According to DFT (PBE), Sr2CP2Cl2 (C2/m) has a calculated band gap Eg of 1.6 eV.
According to HSEsol, aluminum orthovanadate (Cmmm) (cell parameters taken from GaVO4) has a calculated band gap Eg of 1.5 eV.
At the DFT (PBEsol) level, lead zirconium oxide (Cmcm) shows a calculated band gap Eg of 2.0 eV.
According to GW (G0W0@PBE), rocksalt table salt (Fm-3m) (at 3 GPa) has a calculated band gap Eg of 8.5 eV. In experiments on NaCl (NaCl type, Fm-3m) at ambient pressure, the band gap is 8.5 eV.
At the HSE06@PBE level, HfSn3O8 (I-42m) (at 10 GPa) shows a calculated band gap Eg of 3.7 eV.
According to DFT (PBEsol), calcite-type gallium orthoborate (-1% uniaxial strain parallel to [1-100]) has a calculated band gap Eg of 4.2 eV.
According to DFT (LDA), cubic AlLaO3 (Pm-3m) has a calculated band gap Eg of 3.5 eV. As measured, AlLaO3 (rhombohedral perovskite, R-3c) has a band gap of 5.5 eV (single crystal, 300 K, VUV optical absorption).
At the DFT (LDA) level, SnCdS2 (R-3m) (cell parameters taken from SnGeS2) shows a calculated band gap Eg of 0.0 eV.